{"compound": "TiMoTe₄", "system": "nanosheet, same cell size and shape as WMoTe₄", "method": "rev-vdW-DF2", "vacuum work function [eV]": 4.70}
{"compound": "GaBAsSb", "space_group": "No. 25", "method": "PET-OMat-S (machine-learned potential)", "polycrystalline shear modulus in the Voigt-Reuss-Hill approximation [GPa]": 40.02, "isotropic Young's modulus in the Voigt–Reuss–Hill (VRH) scheme [GPa]": 101.5, "Poisson's ratio νH in the Hill approximation": 0.269, "theoretical Vickers hardness (Hv, empirical model) [GPa]": 6.043, "polycrystalline P-wave velocity [km s⁻¹]": 4.819, "transverse sound velocity vt of the polycrystalline aggregate [km s⁻¹]": 2.711}
{"compound": "Al5InGa2N2As6", "space_group": "Pm", "method": "PET-MAD-S 1.6 (machine-learned potential)", "K0 [GPa]": 81}
{"compound": "WMoS₄", "system": "nanosheet, -0.5% in-plane biaxial strain", "method": "r²SCAN", "electron affinity [eV]": 4.14}
{"compound": "MoCo₂", "space_group": "No. 194", "method": "EAM (force field)", "average volume per atom [Å³ per atom]": 13.0}
{"compound": "Fe3NiN", "space_group": "Pm-3m", "system": "-1.5% uniaxial strain along [110]", "method": "GGA-PBEsol", "net magnetization [μB per atom]": 1.50, "experiment": "unstrained Fe3NiN (Pm-3m): saturation moment per atom 1.43 μB (powder)"}
{"compound": "CdZnSe2", "space_group": "R3m", "system": "+2% biaxial strain in the (0001) plane, other dimensions held", "method": "LDA", "computed minimum vertical band gap [eV]": 0.542, "experiment": "unstrained CdZnSe2 (alloy, F-43m): band gap 2.1 eV (experimental value quoted from Adachi's 2009 compilation)"}
{"compound": "PbLa2TiO6", "space_group": "R-3", "method": "GGA-PBE", "average volume per atom [Å³ per atom]": 15.4}
{"compound": "Ce₂Ni₂In", "space_group": "No. 127", "system": "same cell size and shape as La₂Ni₂In", "method": "GGA-PBE", "mean NN distance [Å]": 2.853, "mean Ce-site bond distance (CN = 6) [Å]": 2.989}
{"compound": "HfTa₂Nb₂C₅", "space_group": "No. 160", "method": "SevenNet-0 (machine-learned potential)", "average volume per atom [Å³ per atom]": 11.6}
{"compound": "PtNiSi2", "space_group": "Pmn21", "system": "-0.75% uniaxial strain along [010]", "method": "RPBE", "N(E) within ~0.2 eV of EF [states/eV per atom]": 0.274}
{"compound": "Sn₅Si₇", "space_group": "No. 8", "method": "r²SCAN", "N(E) within ~0.4 eV of EF [states/eV per atom]": 0.059}
{"compound": "HfZr₃O₈", "space_group": "No. 111", "system": "-1% equibiaxial strain in (110)", "method": "GGA-PBE", "remark": "doubtful", "mh* (harmonic average over directions) [mₑ]": 1.535}
{"compound": "Hf₃VN₄", "space_group": "No. 221", "system": "same cell size and shape as Hf₃TiN₄", "method": "r²SCAN", "remark": "doubtful", "K0 [GPa]": 280}
{"compound": "Cd₇SSe₂Te₄", "space_group": "No. 8", "system": "-1.6% equibiaxial strain in (001)", "method": "Stillinger-Weber (force field)", "average volume per atom [Å³ per atom]": 30.1}
{"compound": "SnSiO₄", "space_group": "No. 20", "method": "PBE+D3(BJ)", "remark": "doubtful", "mh* (harmonic average over directions) [mₑ]": 3.810}
{"compound": "CuF₂", "space_group": "No. 61", "system": "uniaxial strain ε = +1% along [100]", "method": "optB88-vdW", "net magnetization [μB per atom]": 0.00}
{"compound": "Pd4Cu5Sn3", "space_group": "P3m1", "method": "GGA-PBE", "average volume per atom [Å³ per atom]": 15.6}
{"compound": "wurtzite InP", "space_group": "No. 186", "system": "-3% equibiaxial strain in (112̄0)", "method": "PBE+rVV10L", "average volume per atom [Å³ per atom]": 25.2, "experiment": "unstrained InP (F-43m): volume 25.27 Å³/atom (diffraction)"}
{"compound": "LuCo₄B", "space_group": "No. 191", "system": "FM state", "method": "GGA-PBE", "remark": "doubtful: it includes the strain energy of another functional's geometry", "ΔHf [eV atom⁻¹]": -0.29}
{"compound": "NbS₂F", "space_group": "No. 38", "method": "GGA-PBEsol", "average volume per atom [Å³ per atom]": 23.8}
{"compound": "hP12-WB₂", "system": "-0.5% equibiaxial strain in (101̄0)", "method": "GGA-PBE", "average volume per atom [Å³ per atom]": 9.2, "experiment": "unstrained WB2 (P63/mmc): volume 8.91 Å³/atom (diffraction)"}
{"compound": "SnGe₅N₈", "space_group": "No. 6", "method": "GGA-PBEsol", "shortest center-to-vertex distance in the N coordination polyhedron [Å]": 1.804, "d_max from N to its first coordination shell [Å]": 2.031}
{"compound": "Ba₂ScTaO₆", "space_group": "No. 123", "system": "P4/mmm ordering, 67% unlike pairs", "method": "GGA-PBEsol", "mass per unit volume [g/cm3]": 7.166, "mean NN distance [Å]": 2.179, "unit cell dimension a [Å]": 5.817, "c-axis lattice parameter [Å]": 4.085}
{"compound": "TaWSe₄", "space_group": "No. 10", "method": "r2SCAN+rVV10", "N(E) within ~0.2 eV of EF [states/eV per atom]": 0.482}
{"compound": "WVO4", "space_group": "Pmma", "method": "GGA-PBE", "N(E) within ~0.4 eV of EF [states/eV per atom]": 0.516, "spin polarization P close to the Fermi level [%]": 30.10, "maximum site-projected spin moment [μ_B]": 1.400}
{"compound": "SnSi7C8", "space_group": "P3m1", "system": "-2% uniaxial strain along [0001]", "method": "PBE+D3", "energy difference ΔE with respect to the unstrained lattice [meV/atom]": 7.129, "uniaxial stress (tension positive) [GPa]": -10.37}
{"compound": "SnGeSeTe", "space_group": "No. 31", "system": "uniaxial strain ε = +2% along [001]", "method": "rev-vdW-DF2", "average volume per atom [Å³ per atom]": 28.0}
{"compound": "Al₆NP₃Sb₂", "space_group": "No. 156", "system": "P = 6 GPa", "method": "r²SCAN", "average volume per atom [Å³ per atom]": 20.0}
{"compound": "Sn5Si11", "space_group": "Pm", "method": "r²SCAN", "ΔHf [eV atom⁻¹]": 0.18}
{"compound": "LaYAl2O6", "space_group": "P-3m1", "method": "revTPSS", "computed energy band gap [eV]": 3.44}
{"compound": "BaHg₂P₂", "space_group": "No. 139", "method": "GGA-PBEsol", "average volume per atom [Å³ per atom]": 24.2}